We ran HSE06 on tetragonal Sr<sub>2</sub>AlO<sub>3</sub>Cl (space group No. 129) and found that its calculated smallest valence-to-conduction band separation at the same k-point is 6.13 eV.

We ran r2SCAN on the (0001) surface plane of rhombohedral intermetallic Ni<sub>3</sub>Pd<sub>2</sub>Ga<sub>10</sub> (space group No. 166) (no spin) and found that its workfunction is 4.4 eV.

When the (010) surface plane of triclinic copper hafnium iodide (Cu<sub>2</sub>HfI<sub>6</sub>) (space group No. 1) is calculated with r²SCAN+D4, the specific surface energy is 0.2 J/m2.

We ran r²SCAN+rVV10 on the (110) surface plane of zinc-blende aluminum monophosphide (space group No. 216) and found that its semilocal electron affinity χ = E<sub>vac</sub> − E<sub>C</sub> is 4.08 eV and its semi-local DFT ionization potential (IP) is 5.95 eV.

We ran r²SCAN+rVV10 on trigonal MgSi<sub>4</sub>C<sub>4</sub>O (space group No. 156) and found that its density is 3.28 g/cm^3, its decomposition energy ΔE<sub>d</sub> (compound minus competing phases) is 27 meV atom⁻¹ and its atomisation energy per atom is 6.31 eV/atom.

When Ni2P (space group Pnma) is calculated with r2SCAN, the atomic volume is 11 Å³ per atom. As measured, Ni2P (P-62m) has a volume of 11.17 Å³/atom (diffraction).

We ran PBEsol on the (010) surface plane of orthorhombic titanium iridium tin oxide (Ti<sub>6</sub>IrSnO) (space group No. 31) and found that its specific surface energy is 1.9 J/m2.

When BaLaNaO5Si (space group Ima2) is calculated with HSE06, the calculated energy gap is 5.6 eV.

We ran HSE06 on orthorhombic Si<sub>7</sub>N<sub>8</sub> (space group No. 44) and found that its calculated smallest valence-to-conduction band separation at the same k-point is 3.11 eV.

When monoclinic yttrium tin sulfide (Y<sub>2</sub>Sn<sub>3</sub>S<sub>6</sub>) (space group No. 12) is calculated with HSE06+D3, the net magnetization is 0.0 μB/atom.

We ran r²SCAN+rVV10 on monoclinic magnesium scandium indium telluride (MgSc<sub>7</sub>In<sub>8</sub>Te<sub>16</sub>) (space group No. 12) and found that its density is 5.74 g/cm^3, its decomposition energy ΔE<sub>d</sub> (compound minus competing phases) is 25 meV atom⁻¹, its atomisation energy per atom is 3.84 eV/atom and its electronic density of states at the Fermi level N(E<sub>F</sub>) is 0.06 per eV per atom.

When the (22-1) surface of TlAg2Zn2(AsO4)3 (space group C2/c) is calculated with r2SCAN, the specific surface energy is 0.6 J/m2.